Calculated properties

r2SCAN predicts that an O atom (bonded to 1 Ga and 3 Zn; 2.47 Å from the defect) at an O vacancy holding one H (charge -1; as H on metal; the missing O was bonded to 1 Ga and 3 Zn; nearest metals Zn at 1.4 Å, Zn at 1.4 Å, Zn at 1.6 Å, Zn at 3.4 Å and Zn at 3.4 Å) in amorphous multicomponent oxide with In, Ga and Zn cations in a mole ratio of 1:3:6 (remark: not checked against measurements; a learned potential made the glass; metals trap two of the electrons, and in HSE06 such forms are almost never as stable as charge +1; without the cell's charged background, about 0.2 eV higher per unit of positive charge; with the core hole its sign may differ) has an initial-state oxygen 1s core-electron binding energy minus its mean value in the film without defects of -0.21 eV and an initial-state O 1s core-level binding energy shift relative to the same atom in the defect-free structure of -0.35 eV.
ωB97X-D3(BJ) gives the gas-phase reaction RuO4 + Si(OH)(CH3)(OSiH3)2 → RuO3(OSi(CH3)(OSiH3)2)(OH) (second reactant: a molecular model of a silanol beside a methyl; surface modeled: a low-k organosilicate) (remark: a species has a lower, rearranged form) a H···O distance for the cleaved bond in the product of 1.86 Å, a product Mayer bond order for the broken hydrogen–oxygen bond of 0.02, a product Ru-O bond length (bond formed by the reaction) of 1.97 Å, a MBO(Ru–O) for the new bond in the product of 0.72, a product H-O bond length (bond formed by the reaction) of 0.98 Å and a MBO(H–O) for the new bond in the product of 0.93.
scalar-relativistic PBE0 gives an isolated pair of neutral Ne and Hf atoms (lowest electronic state found, classical scattering by the repulsive part of the potential, by centre-of-mass energy) (remark: not checked against measurements) a diffusion cross-section Q⁽¹⁾ at E = 100 eV of 3.25 Å², a diffusion cross-section Q⁽¹⁾ at E = 300 eV of 1.93 Å², a diffusion cross-section Q⁽¹⁾ at E = 1000 eV of 1.01 Å² and a diffusion cross-section Q⁽¹⁾ at E = 3000 eV of 0.504 Å².
r2SCAN+rVV10 gives monoclinic P21/c HfO$_{2}$ with 9.38% cation-site Be doping and 4.69% of O sites vacant for charge compensation (unstressed, disorder represented by a single Hf$_{29}$Be$_{3}$O$_{61}$ quasirandom cell) an average clamped static dielectric constant of 15.8, a lowest principal low-frequency permittivity at constant strain, electronic plus ionic of 13.9, a middle principal static relative permittivity at fixed strain of 16.4 and a highest principal component of the static clamped-strain permittivity of 17.2.
r2SCAN gives the (21$\bar{3}$1) twin boundary in hcp Ru with W solute (areal solute density 1/0.93 nm⁻²) (remark: this method missed its lab check) an E$_{seg}$,min (from a bulk Ru substitutional site, negative if bound) of -0.24 eV.
r2SCAN-D4/SMD//B3LYP-D4 with 12 explicit outer waters predicts that the aqueous equilibrium [HfF5(H2O)2]⁻ + F⁻ ⇌ [HfF6]²⁻ + 2 H2O (remark: the same calculation in ωB97M-V/SMD missed its lab check; the method's mean absolute error on like measurements is 1.9 log units) has a log10 of the complex formation constant at 25 °C of 1.9.
optB88-vdW//r2SCAN+rVV10 gives the reaction SiMe3(NMe2) → C5H14NSi* + H* (by C-H scission; SiMe3(NMe2) = (dimethylamino)trimethylsilane) on clean Co(0001) (surface cell area 0.84 nm²) (remark: not checked against measurements) a reaction energy with the products still adsorbed and the surface annealed, referenced to the separated reactants of -0.95 eV.
HSE06 on r2SCAN+rVV10 geometries predicts that P21/c monoclinic HfO$_{2}$ with cation-site Sc (12.5%) and anion-site F (6.25%) (unstressed, disorder represented by a single Hf$_{28}$Sc$_{4}$O$_{60}$F$_{4}$ quasirandom cell) (remark: not checked against measurements) has a HOMO energy relative to the polar Pca2_1 phase, anion-aligned of 0.01 eV and a ΔE$_{CBM}$ vs polar Pca21 phase (anion alignment) of -0.29 eV.
HSE06-D3(BJ)//r2SCAN+rVV10 predicts that (2,4-dimethylpentadienyl)(ethylcyclopentadienyl)ruthenium adsorbed on non-crystalline HfO$_{2}$ with 6.7 surface OH groups per square nanometer (surface cell area 1.19 nm²) (remark: not checked against measurements; one patch of a glass that a learned potential made) has an adsorption energy of the intact molecule, negative when bound of -1.63 eV.
HSE06 predicts that a Si atom (bonded to 3 Si at 2.36 to 2.62 Å and 1 Ge at 2.41 Å; 2.2 Å from the defect's centre; 3.3 Å into the Si0.75Ge0.25 from the interface) at a Si vacancy (charge -2; 4.8 Å into the Si0.75Ge0.25 from the interface) in a stack of SiO$_{2}$/strained-Si$_{0.75}$Ge$_{0.25}$(001) (in-plane lattice constant of Si) (remark: one small model of the interface; the alloy is an ordered stand-in) has a Si IAO charge (ground state) of -0.10 e.
r2SCAN+rVV10 gives one He atom in hydrogenated amorphous SiCN with 39 atomic percent hydrogen (simulated as Si$_{36}$N$_{22}$C$_{28}$H$_{54}$) (TS, one cell's bottleneck, 12 Si/5 C/7 N ring, center 1.76 Å from nearest pristine-glass atom, min. contact 1.93 Å (He–H)) (remark: the glass is a bond-switching model) a q$_{Bader}$(He) of -0.03 e, a maximum host-atom displacement of 0.18 Å and a strain energy E$_{strain}$ of the host glass of 0.07 eV.
r2SCAN predicts that CaPdSn$_{2}$ (Cmcm, orthorhombic) (setting with a shortest and b longest) has an a of 4.449 Å, a unit-cell parameter b of 11.235 Å and a cell length c of 7.439 Å. As measured, it has a = 4.427, b = 11.138, c = 7.456 Å (X-ray diffraction, on the paper's own axes).